Within PET-OMAD-S (machine-learned potential), cubic ordered In0.75Ga0.25 in Pm-3m is found to have a volume of 23.8 A^3/atom.
Within DFT-r2SCAN, cubic MgYCo4 in F-43m is found to have a volume of 14.4 A^3/atom.
Within DFT-r2SCAN, ZnV2O6 in Amm2 is found to have a volume of 14.8 A^3/atom. Measurements on ZnV2O6 (C2) find a volume of 11.07 Å³/atom (diffraction).
CdHfN2 in P3m1 was studied in SevenNet-l3i5 (machine-learned potential), where its volume equals 13.8 A^3/atom.
Within DFT-PBEsol, hexagonal VAu3 in P63/mmc (remark: not the ground state) is found to have a volume of 16.4 A^3/atom.
LuScTl2Se4 in P2/m was studied in PET-OMat-S (machine-learned potential), where its volume equals 27.5 A^3/atom.
Within GFN1-xTB (tight binding), monoclinic Si4CSn3 in Cm (remark: doubtful: it relaxed to a cell whose proportions differ from the given one's by over 8%) is found to have a volume of 17.7 A^3/atom.
tetragonal V2Se in P4/nmm was studied in rev-vdW-DF2, where its volume equals 15.7 A^3/atom.
Co2PtNi4 in Imm2 was studied in DFT-r2SCAN, where its volume equals 11.4 A^3/atom.
hexagonal Nb4AlC2P in P-6m2 was studied in r2SCAN+SOC, where its volume equals 14.2 A^3/atom.
hexagonal Mg3Y3CuGe2 in P-62m was studied in DFT-PBEsol, where its volume equals 20.9 A^3/atom.
Within PET-OMAD-S (machine-learned potential), tetragonal ZrRh6Al in P4/mmm is found to have a volume of 14.2 A^3/atom.
trigonal Pb2CdTe3 in P-3m1 was studied in DFT-HSE06, where its volume equals 32.3 A^3/atom.
Within MACE-MPA-0 (machine-learned potential), tetragonal MgTi2Ir2 in P4/mbm is found to have a volume of 16.3 A^3/atom.
BaSrCaLaTe4 in P2/m was studied in r2SCAN+SOC, where its volume equals 36.6 A^3/atom.
tetragonal CsRbOsO4 in I-4 was studied in PBEsol0, where its volume equals 26.4 A^3/atom.
Within r2SCAN+SOC, tetragonal HfTiZnGa in I-4m2 is found to have a volume of 16.6 A^3/atom.
orthorhombic ordered Sb2Se0.5Te2.5 in Imm2 was studied in DFT-PBEsol, where its volume equals 29.7 A^3/atom.
Within DFT-HSE06, cubic Nb6CuPb in Pm-3 is found to have a volume of 17.7 A^3/atom.
Within DFT-HSE06, monoclinic Sc3NiZn2 in P2/m is found to have a volume of 17.8 A^3/atom.
hexagonal Ti6CoSe2 in P-62m was studied in SevenNet-l3i5 (machine-learned potential), where its volume equals 15.5 A^3/atom.
Within DFT (LDA), NaMnCl3 in R-3 is found to have a volume of 21.3 A^3/atom. Experiment gives NaMnCl3 (R-3) a volume of 23.36 Å³/atom (diffraction).
rhombohedral Nb8RuIr3Co12 in R-3m was studied in DFT-PBEsol, where its volume equals 13.1 A^3/atom.
orthorhombic PtAuGa2 in Pmc21 was studied in DFT-r2SCAN, where its volume equals 16.7 A^3/atom.